Computed values

[HSE06] TiRuIrAl (space group No. 216): calculated direct band gap = 1.01 eV, calculated fundamental gap including spin–orbit effects = 0.91 eV, calculated E_g^dir (with SOC) = 1.00 eV
[HSE06] RbVO3 (space group No. 57): calculated direct band gap = 4.72 eV, calculated fundamental gap including spin–orbit effects = 4.68 eV [expt.: band gap = 3.1 eV (powder, 295 K, diffuse reflectance)]
[HSE06] NaAgZrS3 (space group P21/m): calculated direct band gap = 2.17 eV, calculated fundamental gap including spin–orbit effects = 2.15 eV
[r2SCAN+U] CsVHP3O10 (space group No. 15): calculated direct band gap = 1.84 eV
[HSE06] LuBiCl6 (space group C2): calculated direct band gap = 5.05 eV, calculated fundamental gap including spin–orbit effects = 3.83 eV, calculated E_g^dir (with SOC) = 3.92 eV
[HSE06] KInSnCl4 (space group No. 107): calculated direct band gap = 2.14 eV, calculated fundamental gap including spin–orbit effects = 1.95 eV, calculated E_g^dir (with SOC) = 1.95 eV
[r2SCAN+rVV10] C4H16N10O6S (space group P-1): calculated direct band gap = 4.28 eV
[HSE06] NbSbO4 (space group No. 2): calculated direct band gap = 3.48 eV, calculated fundamental gap including spin–orbit effects = 3.46 eV, calculated E_g^dir (with SOC) = 3.47 eV [expt.: NbSbO4 (Pna21): band gap = 3.12 eV (powder)]
[HSE06] Cu(HSeO3)2 (space group No. 14): calculated direct band gap = 4.34 eV
[HSE06] Ca2MnAl2Si4BO16 (space group No. 2): calculated direct band gap = 1.40 eV
[r2SCAN+rVV10] La2S3 (space group Pnma): calculated direct band gap = 1.28 eV [expt.: La2S3 (γ, Th3P4-defect structure, I-43d): optical gap = 2.9 eV]
[HSE06] CsMnPO3F3 (space group No. 4): calculated direct band gap = 3.89 eV
[HSE06] BaScTe2F (space group No. 123): calculated direct band gap = 0.88 eV, calculated fundamental gap including spin–orbit effects = 0.86 eV, calculated E_g^dir (with SOC) = 0.86 eV
[HSE06] C10H6F4O4 (space group No. 14): calculated direct band gap = 4.04 eV, calculated fundamental gap including spin–orbit effects = 4.01 eV
[HSE06] Fr5HCl4 (space group No. 71): calculated direct band gap = 4.17 eV, calculated fundamental gap including spin–orbit effects = 3.62 eV, calculated E_g^dir (with SOC) = 4.15 eV
[HSE06] Cs3NdBi2Te6 (space group No. 12) (remark: 4f levels left out): calculated direct band gap = 2.41 eV